{"formula": "CaMgO10Ti4", "sg": "Amm2, #38", "case": "uniaxial [001] strain of +1%", "xc": "GGA-PBEsol", "computed direct band gap [eV]": 2.762}
{"formula": "H22N2O6P2Si6", "sg": "P21/c, #14", "xc": "PBE0", "computed direct band gap [eV]": 5.822}
{"formula": "In3Ga4AlP8", "sg": "Pm", "case": "+2.25% shear strain between [100] and [010]", "xc": "GGA-PBEsol", "computed direct band gap [eV]": 0.967}
{"formula": "brownmillerite Ba2In2O5", "case": "under biaxial strain of +1% in the (001) plane", "expt.": "Ba2In2O5 (Ima2): optical gap 2.94 eV (at an unstated temperature, by diffuse reflectance spectroscopy, on a polycrystal)", "xc": "B1WC", "computed direct band gap [eV]": 2.018}
{"formula": "Al4GeSb2Se", "sg": "I-42m, #121", "case": "using the Ga4GeSb2Se cell parameters", "xc": "HSE", "computed direct band gap [eV]": 1.377}
{"formula": "C4H6N4O3Se2", "sg": "P-1, #2", "xc": "PBEsol+D3", "computed direct band gap [eV]": 3.170}
{"formula": "Al3Ga3S6Se2Te", "sg": "Cm, #8", "case": "under biaxial strain of +2% in the (001) plane", "xc": "r²SCANh", "computed direct band gap [eV]": 1.730}
{"formula": "ordered Cs1.5Rb1.5Bi", "sg": "P3m1, #156", "xc": "HSEsol", "computed direct band gap [eV]": 0.406}